Calculated properties

LaY2Al3O9 (Cm) / DFT (r2SCAN) / calculated band-gap energy: 2.6 eV
Mg2Pd3Pt (Cmmm), +0.75% biaxial strain parallel to (001) / HSE12s / calculated band-gap energy: 0.0 eV
δ-MoN (P6_3mc), at 5 GPa / DFT (r2SCAN) / calculated band-gap energy: 0.0 eV [lab value: MoN (hexagonal, ordered, P63mc) at ambient pressure: band gap 0 eV (a metal, no gap)]
Zn3Se2Te (I-4m2), +3% uniaxial strain along [100] / MN15-L / calculated band-gap energy: 1.6 eV
FeNi4Zn3 (P4/mmm), -1% biaxial strain parallel to (001) / BEEF-vdW / calculated band-gap energy: 0.0 eV
Ge3Hf3S2Se10 (Cm) / rev-vdW-DF2 / calculated band-gap energy: 0.0 eV
BiCsKMg2Sb (Aem2) / M05-2X / calculated band-gap energy: 3.0 eV
Co3MoW2 (Pmm2), at 3 GPa / DFT (PBEsol) / calculated band-gap energy: 0.0 eV
C2H18ZnN2O12S2 (P-1), at 1 GPa / DFT-LDA / calculated band-gap energy: 5.4 eV
IrTe6Br3 (R-3c) / HSE06@PBE / calculated band-gap energy: 1.6 eV
HfO5SeZr (Pm) / HSE06+D3 / calculated band-gap energy: 2.0 eV
AgNiPd4Sn2 (P4/nmm) / DFT (r2SCAN) / calculated band-gap energy: 0.0 eV
ilmenite O3SnZn / DFT (r2SCAN) / calculated band-gap energy: 2.2 eV [lab value: optical gap 3.7 eV (at an unstated temperature, by optical absorption)]
GeMnPt (P6_3/mmc) / hybrid DFT (HSE06) / calculated band-gap energy: 0.0 eV
CaP4Sr (C2), at 3 GPa / HSE12 / calculated band-gap energy: 0.0 eV
SnGeO4 (Cm) / hybrid DFT (HSE06) / calculated band-gap energy: 3.0 eV
Cu3Ta13 (Amm2) / DFT (PBEsol) / calculated band-gap energy: 0.0 eV
AgCoRu6 (Pm-3) / PBEsol+DMFT / calculated band-gap energy: 0.0 eV
BiNa2S2ScSe2 (P2/m), +1.5% biaxial strain parallel to (001) / DFT-LDA / calculated band-gap energy: 1.6 eV
GeS3Se3Sn2 (R3), keeping the HfSn2S3Se3 lattice / hybrid DFT (HSE06) / calculated band-gap energy: 1.4 eV
BrCl5Cs2Ge (I4mm), -1.5% [001] uniaxial strain / DFT-LDA / calculated band-gap energy: 1.8 eV
Ne (Fm-3m) / r2SCAN+rVV10 / calculated band-gap energy: 13.5 eV [lab value: Ne (Fm-3m): band gap 21.58 eV (at an unstated temperature, by optical transmission, on a film)]
Nb2PdS6 (C2/m), +2.4% biaxial strain parallel to (010) / rVV10 / calculated band-gap energy: 0.0 eV
CsH (Pm-3m), +2% biaxial strain parallel to (111) / GW (G0W0 from PBE) / calculated band-gap energy: 4.4 eV [lab value: CsH (Fm-3m): band gap 4.4 eV (at zero pressure)]